RuAl (P-6m2), on the lattice of RuIr / DFT (LDA) / calculated band gap: 0.00 eV; vs experiment: unstrained RuAl (Pm-3m): band gap 0 eV (metallic, no gap)
InAl3Sb4 (Amm2) / PBEsol0 / calculated band gap: 1.93 eV
tetragonal HfO2, (001) in-plane biaxial strain of +1.6%, no out-of-plane cell relaxation / DFT-PBEsol / calculated band gap: 4.34 eV; vs experiment: unstrained HfO2 (amorphous): band gap 5.7 eV (electron energy loss spectroscopy)
K2TeO3 (P-3), -1.5% isotropic strain within the (0001) plane / LAK / calculated band gap: 3.89 eV
GeC (P6_3/mmc), P = 1 GPa / rev-vdW-DF2 (remark: doubtful: the gap is so narrow that the bands may be crossed or inverted) / calculated band gap: 0.11 eV
TaNb3O8 (Cmmm), [010]–[100] shear strain: +3.6% / DFT (r2SCAN) / calculated band gap: 0.00 eV
PbZrO3 (P4mm) / DFT-PBEsol / calculated band gap: 2.08 eV
ε-InSe / PBE0@PBE / calculated band gap: 1.56 eV; vs experiment: band gap 1.31 eV (4 K, near-band-edge photoluminescence peak)
Al2O3 (R-3), +1.6% biaxial strain in the (0001) plane, other dimensions held / DFT-PBE / calculated band gap: 5.34 eV; vs experiment: unstrained Al2O3 (α (sapphire), R-3c): band gap 8.8 eV
B2 CsCl, (111) in-plane biaxial strain of +1%, no out-of-plane cell relaxation / GW (G0W0@PBE) / calculated band gap: 7.78 eV; vs experiment: unstrained CsCl (Pm-3m): band gap 8.1 eV
CuIn (Pm-3m) / r²SCAN+D3(BJ) / calculated band gap: 0.00 eV
Li2TaNbO6 (R3), uniaxial [0001] strain of +2% / HSE06@PBE / calculated band gap: 5.42 eV